{"formula": "NbW2B6", "sg": "R-3m", "xc": "rev-vdW-DF2", "mean density of states in a window of roughly ±0.2 eV centred on E_F [states/eV per atom]": 0.335}
{"formula": "Au4CaIn2", "sg": "I4/mmm, tetragonal", "case": "-3% equibiaxial strain in (100), other strain components zero", "xc": "HSE06", "mean density of states in a window of roughly ±0.2 eV centred on E_F [states/eV per atom]": 0.256}
{"formula": "GaNBr", "sg": "C2/m", "xc": "rVV10", "atomic volume [Å^3/atom]": 30}
{"formula": "PdRhV2", "sg": "P4/mmm, tetragonal", "xc": "RPA@r2SCAN", "heat of formation [eV per atom]": -0.3}
{"formula": "Sc2Se2Te", "sg": "Immm", "xc": "r²SCAN", "computed min. direct gap [eV]": 1.536}
{"formula": "F6PaRb", "sg": "Cmme, orthorhombic", "case": "under 7.5 GPa pressure", "observed": "F6PaRb (Cmme) at ambient pressure: volume 17.73 Å³/atom (diffraction)", "xc": "r2SCAN+D3(BJ)", "atomic volume [Å^3/atom]": 15}
{"formula": "AgGaS3Zn", "sg": "Cm, monoclinic", "case": "under biaxial strain of -2% in the (001) plane", "xc": "r²SCAN", "CBM effective mass [m0]": 0.19}
{"formula": "BaBiCdH", "sg": "P4/nmm, tetragonal", "xc": "PBEsol", "remark": "doubtful: differences from other cells or methods may come from unequal k-meshes, smearings or other settings", "G_Hill [GPa]": 18.03, "aggregate Young's modulus Y (VRH) [GPa]": 46.37, "C44 [GPa]": 16.51}
{"formula": "Ge2Mn3Zn", "sg": "P6/mmm, hexagonal", "case": "in the unit cell of Mn3SnGe2", "xc": "WC", "computed E_gap [eV]": 0.0}
{"formula": "Pb2S2Se2SnZn", "sg": "Pm, monoclinic", "xc": "MS-B86bl", "remark": "doubtful: it includes the strain energy of another functional's geometry", "heat of formation [eV per atom]": -0.4}
{"formula": "GaInN5Sc3", "sg": "Imm2, orthorhombic", "case": "under biaxial strain of -4.5% in the (001) plane", "xc": "PBEsol", "atomic volume [Å^3/atom]": 10}
{"formula": "SnW3Se5Te3", "sg": "P3m1", "xc": "LDA", "heat of formation [eV per atom]": -0.1}
{"formula": "FeGe3Ir4La2", "sg": "P-4m2, tetragonal", "xc": "HSE06", "remark": "not the ground state", "mean density of states in a window of roughly ±0.2 eV centred on E_F [states/eV per atom]": 0.447, "spin polarisation of the electronic states near the Fermi level [%]": -17.62, "maximum site-projected spin moment [μ_B]": 3.346}
{"formula": "AlO6Sr2Ta", "sg": "P4/mmm, tetragonal", "case": "P4/mmm atomic arrangement with 67% mixed pairs", "xc": "HSE06", "atomic volume [Å^3/atom]": 12}
{"formula": "Y5Ti3N8", "sg": "R-3m", "case": "+1.6% uniaxial strain along [1-100]", "xc": "HISS", "computed E_gap [eV]": 0.0}
{"formula": "C4H4TlI3N2", "sg": "P-1", "xc": "LDA", "remark": "doubtful: it includes the strain energy of another functional's geometry", "heat of formation [eV per atom]": -0.2}
{"formula": "L12 Pd3Ti", "case": "-3.6% [111] uniaxial strain, lateral dimensions fixed", "xc": "HSE12s", "computed E_gap [eV]": 0.0}
{"formula": "SnSe", "sg": "R-3m", "observed": "SnSe (Pnma): band gap 0.9 eV (indirect)", "xc": "HISS", "computed E_gap [eV]": 0.3}
{"formula": "MnVCl4I2", "sg": "C2/m", "xc": "HSE06", "maximum site-projected spin moment [μ_B]": 4.315}
{"formula": "Bi2TeO6", "sg": "Cmce", "case": "at 9 GPa", "xc": "SG4", "CBM effective mass [m0]": 0.47}
{"formula": "In7GaSe4S4", "sg": "P3m1", "case": "-3% biaxial strain in the (0001) plane", "xc": "r2SCAN+D3(BJ)", "atomic volume [Å^3/atom]": 26}
{"formula": "ScAl2Ga2N5", "sg": "I-4m2", "case": "+0.5% biaxial strain in the (001) plane", "xc": "mTASK", "computed E_gap [eV]": 3.8}
{"formula": "Pb4Se2Sn3Te5", "sg": "R3m, rhombohedral", "xc": "PET-OMat-S (machine-learned potential)", "heat of formation [eV per atom]": -0.4}
{"formula": "Co6MnRu5", "sg": "Cmmm, orthorhombic", "xc": "PBEsol", "computed E_gap [eV]": 0.0}
{"formula": "In2Sc2Se3Te3", "sg": "Pm, monoclinic", "case": "under 4 GPa pressure", "xc": "HSE06", "computed E_gap [eV]": 0.0}
{"formula": "AlNbTa", "sg": "P6_3/mmc, hexagonal", "xc": "r²SCAN", "atomic volume [Å^3/atom]": 17}
{"formula": "orthorhombic tridymite (O2Si)", "sg": "C222_1, orthorhombic", "case": "uniaxially strained by -1% along [100]", "xc": "Tersoff (force field)", "E_strained − E_unstrained [meV/atom]": 0.336, "uniaxial stress σ (positive in tension) [GPa]": -0.690}
{"formula": "In2Ir2MgNiTi3", "sg": "Amm2, orthorhombic", "xc": "rVV10", "remark": "doubtful: it includes the strain energy of another functional's geometry", "heat of formation [eV per atom]": -0.4}
{"formula": "AuBa2IO2", "sg": "R-3m, rhombohedral", "xc": "HSE06", "computed min. direct gap [eV]": 3.467}
{"formula": "HgCdSTe", "sg": "R3m", "xc": "optB88-vdW", "heat of formation [eV per atom]": -0.3}
{"formula": "C4H9N", "sg": "P2_1/c, monoclinic", "xc": "HSE06+D3", "minimum first-shell distance around N [angstrom]": 1.026, "largest N–ligand distance in the first coordination shell [angstrom]": 1.026}
{"formula": "Ga7N3As3Sb", "sg": "Imm2", "case": "-1% uniaxial strain along [100]", "xc": "r²SCAN", "largest As–ligand distance in the first coordination shell [angstrom]": 2.393, "average lateral strain [%]": 0.244}